First-principles data

According to r²SCAN, Zr2WMo3N6 [P3m1] has an a of 2.920 Å, a c lattice constant of 17.43 Å, a mass per unit volume of 9.529 g/cm³, a mean NN distance of 2.195 Å, a shortest bond length from N to its first coordination sphere of 2.167 Å and a longest center-to-vertex distance in the N coordination polyhedron of 2.328 Å.
According to GGA-PBEsol, Cd4Te3Se [P-43m] has an a of 6.393 Å, a mass per unit volume of 5.793 g/cm³, a mean NN distance of 2.720 Å, a shortest bond length from Cd to its first coordination sphere of 2.672 Å and a longest center-to-vertex distance in the Cd coordination polyhedron of 2.802 Å.
At the GGA-PBE level, Ge2SiN4 [P21/m] (+1.5% biaxial strain in the (001) plane) shows an a of 8.057 Å, a unit-cell parameter b of 3.091 Å, a c lattice constant of 7.934 Å, a mass per unit volume of 4.462 g/cm³, a mean NN distance of 1.797 Å and a shortest bond length from Ge to its first coordination sphere of 1.850 Å.
According to GGA-PBE, W2MoO9 [Cmmm] (+0.8% biaxial strain in the (100) plane) has an a of 7.442 Å, a unit-cell parameter b of 12.99 Å, a c lattice constant of 3.860 Å, a mass per unit volume of 5.406 g/cm³, a mean NN distance of 1.921 Å and a shortest bond length from W to its first coordination sphere of 1.917 Å.
At the PBE+U level, Mn$_{2}$La$_{3}$O$_{7}$ [#63] shows an a of 20.91 Å, a unit-cell parameter b of 5.731 Å and a c lattice constant of 5.590 Å.
At the PBE+D3(BJ) level, InSb$_{3}$Te$_{6}$ [#160] shows an a of 4.275 Å, a c lattice constant of 58.96 Å, a mass per unit volume of 6.649 g/cm³ and a mean NN distance of 3.009 Å.
At the LDA level, Fe$_{4}$C [#221] (spins ferromagnetic) (remark: doubtful) shows an a of 3.673 Å and a mean NN distance of 1.989 Å.
According to r²SCAN, SnZnCu$_{2}$Se$_{4}$ [#121] has an a of 5.690 Å, a c lattice constant of 11.42 Å, a mass per unit volume of 5.631 g/cm³ and a mean NN distance of 2.439 Å. As measured, it has a = 5.696, c = 11.385 Å and a density of 5.675 g/cm³ (stannite, 300 K, X-ray).
At the r2SCAN+D3(BJ) level, Ga$_{3}$InS$_{4}$ [#156] shows an a of 3.642 Å, a c lattice constant of 15.76 Å, a mass per unit volume of 4.147 g/cm³, a mean NN distance of 2.377 Å, a shortest bond length from Ga to its first coordination sphere of 2.344 Å and a longest center-to-vertex distance in the Ga coordination polyhedron of 2.613 Å.
At the GGA-PBEsol level, CoFeB [#46] (-1.5% biaxial strain in the (001) plane) shows an a of 4.086 Å, a unit-cell parameter b of 4.901 Å, a c lattice constant of 5.034 Å, a mass per unit volume of 8.276 g/cm³, a mean NN distance of 2.091 Å and a shortest bond length from B to its first coordination sphere of 2.043 Å.
At the GGA-PBE level, Si$_{2}$CGe [#115] (-1% biaxial strain in the (001) plane) shows an a of 3.423 Å, a c lattice constant of 5.187 Å, a mass per unit volume of 3.848 g/cm³, a mean NN distance of 2.072 Å, a shortest bond length from Si to its first coordination sphere of 1.984 Å and a longest center-to-vertex distance in the Si coordination polyhedron of 1.984 Å.
According to GGA-PBEsol, Al$_{3}$InN$_{4}$ [#156] (at 5 GPa) has an a of 3.178 Å, a c lattice constant of 10.38 Å, a mass per unit volume of 4.607 g/cm³, a mean NN distance of 1.899 Å, a shortest bond length from N to its first coordination sphere of 1.858 Å and a longest center-to-vertex distance in the N coordination polyhedron of 2.053 Å.